hexagonal ordered Ba0.5Sr0.5 [P-6m2, No. 187] / HSEsol / atomic volume: 59 Å³ per atom
CaPdAlSi2 [I-4m2] / HSE06 hybrid DFT / atomic volume: 18 Å³ per atom
orthorhombic VScO4 [Cmcm, No. 63] / r2SCAN meta-GGA / atomic volume: 13 Å³ per atom [experiment: VScO4 (I41/amd): volume = 11.72 Å³/atom (diffraction)]
antiperovskite PbSr3O [Pm-3m, No. 221] / DFT-LDA / atomic volume: 26 Å³ per atom [experiment: volume = 27.32 Å³/atom (diffraction)]
rhombohedral HgPb4STe4 [R3m, No. 160] / r2SCAN meta-GGA / atomic volume: 42 Å³ per atom
tetragonal TlKCl4 [I41/a, No. 88] / PBEsol+D3(BJ) / atomic volume: 28 Å³ per atom [experiment: volume = 30.33 Å³/atom (diffraction)]
tetragonal Re4Nb [I4/mmm, No. 139] / MS-B86bl / atomic volume: 15 Å³ per atom
NaLi7O4 [Imm2] / DFT (PBEsol) / atomic volume: 10 Å³ per atom
tetragonal AlV3 [P4/mmm, No. 123], -0.8% biaxial strain in the (100) plane / r2SCAN meta-GGA / atomic volume: 14 Å³ per atom
Ga2Al4P3As3 [P3m1] / DFT-LDA / atomic volume: 21 Å³ per atom
thortveitite (Sc2Si2O7) [C2/m, No. 12], +2.4% biaxial strain in the (001) plane / rigid-ion Morse (force field) / atomic volume: 12 Å³ per atom [experiment: unstrained Sc2Si2O7 (C2/m): volume = 11.47 Å³/atom (diffraction)]
monoclinic BaCO3, at 8 GPa / MACE-MPA-0 (machine-learned potential) / atomic volume: 13 Å³ per atom [experiment: BaCO3 (Pnma) at ambient pressure: volume = 15.22 Å³/atom (diffraction)]